Simulation summary

Crystal, Space group, Case, Functional, Average volume per atom [Å³ per atom], lab value
C14 Laves phase TiFe2, P63/mmc, +3% uniaxial strain along [11-20], DFT-PBEsol, 12, unstrained TiFe2 (P63/mmc): volume = 12.89 Å³/atom (diffraction)
rhombohedral magnesium zinc selenide MgZn6Se7, #160, -, PET-MAD-S 1.6+D3(BJ) (machine-learned potential), 23, -
orthorhombic lead hafnium tin oxide Pb2HfSnO6, #25, -, MACE-MPA-0 (machine-learned potential), 14, -
trigonal scandium gallium nitride Sc2GaN3, #164, -, DFT-PBE, 11, -
Cd2Zr2P3Cl3, C2/m, +1% uniaxial strain along [001], PBE+D3(BJ), 22, -
orthorhombic yttrium tantalate (YTaO4), #65, -, DFT (r2SCAN), 13, YTaO4 (P2/c): volume = 12.25 Å³/atom (diffraction)
diamond (carbon), -, at 1.5 GPa, DFT-PBEsol, 6, "C (Fd-3m) at ambient pressure: volume = 5.67 Å³/atom (313 K, diffraction)"
θ-CuGa2, P4/mmm, +1.5% uniaxial strain along [110], CHGNet 0.3.0 (machine-learned potential), 16, unstrained CuGa2 (P4/mmm): volume = 15.59 Å³/atom (diffraction)
rhombohedral lutetium niobium carbide LuNbC2, #166, -, DFT-PBE, 13, -
orthorhombic AlBN2, #25, at 1.5 GPa, rVV10, 11, -
rhombohedral Ru5Ir intermetallic, #155, -3% uniaxial strain along [11-20], DFT (r2SCAN), 13, -
monoclinic ordered PtGe0.25Si0.75, #6, +1% uniaxial strain along [010], DFT-PBEsol, 15, -
monoclinic Na2Cu2TeO6, #12, -, PET-OMat-S (machine-learned potential), 13, "volume = 12.23 Å³/atom (200 K, diffraction)"
cotunnite-type strontium hydride, -, -, CHGNet 0.3.0 (machine-learned potential), 15, "volume = 14.93 Å³/atom (293 K, diffraction)"
osbornite (titanium nitride), -, -3% uniaxial strain along [001], MEAM (force field), 9, unstrained TiN (Fm-3m): volume = 9.49 Å³/atom (diffraction)
monoclinic PtPdAu2 intermetallic, #10, -, EAM (force field), 16, -